PBEsol gives TiFe in Pm-3m a volume of 12.4 Å^3/atom. Experiment gives TiFe (Pm-3m) a volume of 13.18 Å³/atom (diffraction).

PBEsol predicts that InGa₃P₂Sb₂ in Fmm2 has a volume of 25.4 Å^3/atom.

PBE predicts that Au₉HgSn₂ in C2 has a volume of 19.3 Å^3/atom.

r2SCAN predicts that vanadium mononitride in Fm3̄m has a volume of 8.6 Å^3/atom. In experiments on it, the volume is 8.79 Å³/atom (diffraction).

SevenNet-0 (machine-learned potential) predicts that LaCN₂Cl in P2₁/m has a volume of 16.3 Å^3/atom. When it is measured, the volume is 15.92 Å³/atom (diffraction).

SevenNet-l3i5+D3(BJ) (machine-learned potential) gives HfTiS4 in P2/m a volume of 19.8 Å^3/atom.

PET-MAD-S 1.6 (machine-learned potential) predicts that Ca3SnTe4 in Pm-3m has a volume of 32.4 Å^3/atom.

PBEsol predicts that Te₂Se in C2 has a volume of 28.7 Å^3/atom.

PBE gives GeSi2N4 in P21/m a volume of 11.3 Å^3/atom.

MACE-MPA-0 (machine-learned potential) predicts that HfTiGe2 in Amm2 (remark: doubtful) has a volume of 17.4 Å^3/atom.

PBE gives InGaAl₂O₆ in R3 a volume of 10.1 Å^3/atom.

SevenNet-0 (machine-learned potential) gives HfTa₄NbN₆ in Cm a volume of 11.0 Å^3/atom.

PBE predicts that KMgZn₃AsO₃ in Amm2 has a volume of 17.3 Å^3/atom.

PBE predicts that Fe₅Co in Cmmm has a volume of 11.4 Å^3/atom.

PET-MAD-S 1.6 (machine-learned potential) gives Rb₂Cs₂Se₃S₃ in Cm a volume of 34.5 Å^3/atom.

GFN1-xTB (tight binding) predicts that GaAlP₂ in P4̄m2 has a volume of 21.9 Å^3/atom.